First-principles data

[r²SCAN+rVV10] alpha-Cu2P2O7 (space group C2/c): volume = 11.0 Å³ per atom [expt.: volume = 10.97 Å³/atom (diffraction)]
[r2SCAN meta-GGA] Ni2WAl (space group Fm-3m): volume = 12.6 Å³ per atom
[r²SCAN+rVV10] NbNiAs2 (space group Pnma), no spin: volume = 15.3 Å³ per atom [expt.: NbNiAs2 (Pnma): volume = 15.42 Å³/atom (diffraction)]
[r2SCAN meta-GGA] CuZr2MoN4 (space group P-1): volume = 12.3 Å³ per atom
[r2SCAN meta-GGA] GaNb3N6 (space group Pnma): volume = 11.9 Å³ per atom
[r²SCAN+U] Na2WTcO6 (space group P2_1/c): volume = 11.2 Å³ per atom
[r²SCAN+rVV10] Sr12Pb4Po3Te13 (space group R3m): volume = 37.0 Å³ per atom
[r2SCAN meta-GGA] Ir2Au3 (space group Pmmn): volume = 16.3 Å³ per atom
[r2SCAN meta-GGA] BaV2Sb2 (space group P-1): volume = 27.1 Å³ per atom
[r²SCAN+U] Si5O6 (space group P-4m2): volume = 19.1 Å³ per atom
[r²SCAN+rVV10] Ru3Te5 (space group C2/c): volume = 21.8 Å³ per atom
[r²SCAN+U] Fe2MoO6 (space group C2): volume = 15.8 Å³ per atom